First-principles data

Task: estimate the r²SCAN result for AuRaSi (P-6m2).
Answer: mean atomic volume 28.7 Å^3/atom

Task: estimate the GGA-PBE result for AlYSi (Cmcm).
Answer: mean atomic volume 19.7 Å^3/atom
As measured, AlYSi (Cmcm) has a volume of 19.57 Å³/atom (diffraction).

Q: What does r²SCAN+rVV10 give for PdMg2 (I4/mmm)?
A: The mean atomic volume is 17.6 Å^3/atom.

Task: estimate the r²SCAN+rVV10 result for TcMo2TlTe3 (P21/m).
Answer: mean atomic volume 25.4 Å^3/atom

Q: What does r²SCAN+rVV10 give for Cu2SiSe3 (Cc)?
A: The mean atomic volume is 20.4 Å^3/atom.

Task: estimate the r²SCAN result for Pt4Pd3Ir3H2 (P-4m2).
Answer: mean atomic volume 12.9 Å^3/atom

Task: estimate the r²SCAN result for Ti3O8H4 (C2).
Answer: mean atomic volume 8.8 Å^3/atom

Q: What does r²SCAN+rVV10 give for BiNa (P4/mmm)?
A: The mean atomic volume is 27.7 Å^3/atom.

Q: What does r²SCAN give for Na5H5O4 (C2)?
A: The mean atomic volume is 10.3 Å^3/atom.

Task: estimate the r²SCAN result for Lu3InO6 (R-3).
Answer: mean atomic volume 13.7 Å^3/atom

Q: What does r²SCAN give for LiAlS2 (lithium aluminum disulfide) (R-3m)?
A: The mean atomic volume is 15.9 Å^3/atom.

Task: estimate the r²SCAN+rVV10 result for Na2O2 (sodium peroxide) (Pa-3).
Answer: mean atomic volume 13.2 Å^3/atom
Experiment gives Na2O2 (P-62m) a volume of 12.48 Å³/atom (diffraction).

Q: What does r²SCAN give for Cs2UO2Br4 (C2/m)?
A: The mean atomic volume is 33.6 Å^3/atom.
As measured, Cs2UO2Br4 (P21/c) has a volume of 33.03 Å³/atom (100 K, diffraction).

Q: What does r²SCAN+rVV10 give for Cs2TeI6 (cesium tellurium iodide) (Fm-3m)?
A: The mean atomic volume is 44.3 Å^3/atom.

Task: estimate the LDA result for MgMoO4 (magnesium molybdate) (Cmcm).
Answer: mean atomic volume 12.5 Å^3/atom
Measurements on MgMoO4 (C2/m) find a volume of 13.23 Å³/atom (293 K, diffraction).

Task: estimate the r²SCAN+rVV10 result for CaGe3Te4 (Pm-3m).
Answer: mean atomic volume 27.9 Å^3/atom

Task: estimate the r²SCAN+rVV10 result for SnAg2Br6 (P-31m).
Answer: mean atomic volume 27.6 Å^3/atom

Q: What does r²SCAN give for Sr2CoTaO6 (Fm-3m)?
A: The mean atomic volume is 11.7 Å^3/atom.

Task: estimate the r²SCAN result for YIrSe3 (Cmcm).
Answer: mean atomic volume 20.6 Å^3/atom

Q: What does r²SCAN give for KSiBO4 (Pna21)?
A: The mean atomic volume is 12.0 Å^3/atom.

Task: estimate the r²SCAN result for TaNa5O5 (C2/c).
Answer: mean atomic volume 13.9 Å^3/atom

Task: estimate the GGA-PBEsol result for ZrMgN2 (R-3m).
Answer: mean atomic volume 11.3 Å^3/atom

Q: What does r²SCAN+rVV10 give for Mg4Se3S (R3m)?
A: The mean atomic volume is 25.1 Å^3/atom.

Task: estimate the r²SCAN+rVV10 result for enargite-type copper selenophosphate.
Answer: mean atomic volume 20.1 Å^3/atom
Experimentally, Cu3PSe4 (Pmn21) has a volume of 20.45 Å³/atom (diffraction).